Task: estimate the DFT (PBE) result for orthorhombic ordered In0.5Ga0.5P [Pmn2_1, no. 31].
Answer: average volume per atom 24 Å³/atom

As measured, PdSeO3 (P21/m) has an optical gap of 2.71 eV (nanostructure, 2 layers, UV-vis absorption).
Task: estimate the rev-vdW-DF2 result for monoclinic palladium selenite [P2_1/m, no. 11].
Answer: calculated energy band gap 1.0 eV

Q: What does PBE0 give for Na2MgSeS [I212121]?
A: The calculated energy band gap is 4.2 eV.

Task: estimate the HSEsol result for a freestanding sheet of monoclinic BiVP2Br2 [Pm, no. 6] (2L) (remark: doubtful: this k-mesh is coarse for a metal).
Answer: vacuum work function 6.2 eV

Task: estimate the DFT (PBEsol) result for the (101) face of tetragonal ordered Ca2Si0.5Ge0.5 [P4/mmm, no. 123] (slab thickness = 8.2 Å).
Answer: nearest-neighbor distance averaged over all atoms 3.070 Å, geometric slab thickness excluding atomic radii 6.133 Å and smallest interatomic separation 3.057 Å

Task: estimate the SevenNet-0+D3(BJ) (machine-learned potential) result for a neutral Ga vacancy (site 2 of 2) in LaBiGa2O6 [R3] (30-atom cell, from the pure elements).
Answer: defect formation energy 6.7 eV

Task: estimate the DFT-LDA result for trigonal Hf2CrN3 [P-3m1, no. 164].
Answer: electronic density of states near the Fermi level (within about 0.4 eV) 0.353 states/eV per atom, spin polarization near EF -7.97 % and largest on-site spin moment 1.845 μB

Task: estimate the DFT-LDA result for a neutral N vacancy (V_N) (next to 1 Al and 5 Sc) in orthorhombic ordered Sc0.75Al0.25N [Cmmm, no. 65] (32-atom supercell, elemental reference states).
Answer: defect formation energy 3.9 eV

When Ni (Fm-3m) is measured, the mean surface energy is 2.28 J/m² (crystal-vapor).
Task: estimate the revPBE result for the (001) surface of Ni [Fm-3m] (6.9 Å film) (remark: doubtful: it includes the strain energy of another functional's geometry).
Answer: surface formation energy 2.0 J m-2

As measured, HfS3 (monoclinic ZrSe3-type, P21/m) has a smallest direct gap of 2.3 eV (nanostructure, UV-vis-NIR absorption).
Task: estimate the DFT (PBEsol) result for a sheet of HfS3 [P21/m] (1 layer).
Answer: calculated lowest direct bandgap 1.022 eV

Task: estimate the DFT (PBE) result for a neutral Zr vacancy in α-Zr [P63/mmc] (36-atom cell).
Answer: electronic density of states near the Fermi level (within about 0.4 eV) 1.085 states/eV per atom

Task: estimate the DFT (PBE) result for Sb incorporated on the Zr sublattice (Sb_Zr) in tetragonal barium zirconate [I4/mcm, no. 140] (substituted fraction x = 1/6) (remark: doubtful).
Answer: total magnetic moment per cell 0.111 μB and largest on-site spin moment 0.019 μB

Q: What does DFT (PBEsol) give for a neutral Na vacancy (V_Na) in cubic sodium iodide [Fm-3m, no. 225] (32-atom simulation cell)?
A: The average nearest-neighbor outward relaxation at the defect site is 0.055 Å and the largest displacement of a host atom is 0.055 Å.

Task: estimate the DFT (r2SCAN) result for Zr2CAl MAX phase.
Answer: ΔEf -0.8 eV per atom

Task: estimate the DFT (r2SCAN) result for a neutral W-on-Si antisite (site 1 of 2) in WSiC2 [P3m1] (32-atom cell).
Answer: electronic density of states near the Fermi level (within about 0.4 eV) 0.313 states/eV per atom

Q: What does DFT (r2SCAN) give for monoclinic ordered PbTe0.125S0.125Se0.75 [P2/m, no. 10]?
A: The average volume per atom is 30 Å³/atom.

In experiments on Ba2PCl (R-3m), the volume is 35.15 Å³/atom (diffraction).
Q: What does DFT (PBEsol) give for rhombohedral Ba2PCl [R-3m, no. 166]?
A: The average volume per atom is 34 Å³/atom.

Task: estimate the DFT (PBEsol) result for La substituting for Y in rock-salt YP [Fm-3m] (1 in 16).
Answer: electronic density of states near the Fermi level (within about 0.4 eV) 0.120 states/eV per atom

Task: estimate the DFT (PBEsol) result for the (100) face of tetragonal hafnium oxide [P4_2/nmc, no. 137] (slab thickness = 12.4 Å).
Answer: surface formation energy 1.5 J m-2

Q: What does DFT (PBEsol) give for the (110) surface of Ag2Cu2Al [I4mm] (4.2 Å film)?
A: The surface formation energy is 1.3 J m-2.

Q: What does hybrid DFT (HSE06) give for the (001) face of rock salt rubidium bromide [Fm-3m, no. 225] (slab thickness = 17.0 Å)?
A: The electron affinity is 1.3 eV.

Task: estimate the PBE+D3(BJ) result for the (11-20) face of rhombohedral Al2AsBi [R3m, no. 160] (slab thickness = 4.2 Å) (remark: doubtful: it includes the strain energy of another functional's geometry).
Answer: surface formation energy 0.5 J m-2

Task: estimate the PET-OMat-S (machine-learned potential) result for a neutral Sn-on-S antisite (next to 3 Zr) in ZrSnS2Te2 [P3m1] (24-atom cell, from the pure elements) (remark: doubtful: it includes the strain energy of another functional's geometry).
Answer: defect formation energy 2.5 eV

Q: What does DFT (PBE) give for the (010) face of monoclinic AlTaN2O [Cc, no. 9] (slab thickness = 9.2 Å)?
A: The ionization potential is 5.1 eV.